Computed values

rhombohedral C4F6 in R-3m by HISS => calculated direct band gap 8.513 eV
tetragonal Au3BiSe4 in I-42m, fixed Ag3BiSe4 cell by r2SCAN => density of electronic states g(E) within roughly 0.2 eV on either side of the Fermi level 0.631 states/eV per atom
orthorhombic BaCoBi2 in Cmcm, spins antiparallel between neighbouring (100) planes by PBEsol => density of electronic states g(E) within roughly 0.4 eV on either side of the Fermi level 0.775 states/eV per atom, maximum local spin moment 0.000 μ_B, energy relative to the ferromagnetically initialized state 4.52 meV per Co atom
orthorhombic Ga2SeTe2 in Imm2, uniaxially strained by +2.25% along [100] by HSE06 => calculated band gap 1.90 eV [measured: unstrained Ga2SeTe2 (defect zincblende with ordered vacancy planes, F-43m): band gap 1.22 eV (optical transmission and reflectance)]
Ga2BN3 in Imm2, at 2.5 GPa by evGW@r2SCAN => calculated direct band gap 4.685 eV
monoclinic NbP2 (niobium diphosphide) in C2/m, +3% isotropic strain within the (001) plane by r2SCAN+D3(BJ)-ATM => energy relative to the unstrained structure 25.21 meV per atom, ⟨σ_∥⟩ (tension positive) 8.091 GPa
hexagonal CsMnBr3 (cesium manganese tribromide) in P6_3/mmc, -1% isotropic strain within the (0001) plane by PBEsol (remark: not the ground state; doubtful) => harmonic average of the effective mass of holes over crystal directions 1.049 mₑ
trigonal NaLiZnS2 in P3m1, +1.5% biaxial strain in (0001), no Poisson relaxation by WC => harmonic average of the effective mass of holes over crystal directions 0.679 mₑ
trigonal NaScW2O8 in P-3m1 by PBEsol => θ_D from elastic constants 223.4 K
triclinic Y3CuO6 in P-1 by MACE-MPA-0 (machine-learned potential) => G_H 55.72 GPa, Young's modulus (Voigt–Reuss–Hill average) 147.9 GPa, Poisson's ratio (Hill) 0.327, polycrystalline longitudinal sound velocity 6.399 km s⁻¹, polycrystalline transverse sound velocity 3.243 km s⁻¹, θ_D from elastic constants 456.1 K
tetragonal FeSbO4 (iron(III) antimonate) in I4_1md, +2.4% isotropic strain within the (001) plane by HSE06 (remark: doubtful: the result may have an error that comes from the set-up or the analysis) => maximum local spin moment 4.173 μ_B
trigonal Ta2WSi2C5 in P3m1 by PET-OMat-S (machine-learned potential) => G_H 69.54 GPa, Young's modulus (Voigt–Reuss–Hill average) 187.2 GPa, elastic modulus C11 315.0 GPa, elastic modulus C12 125.9 GPa, elastic modulus C13 138.7 GPa, elastic modulus C33 405.6 GPa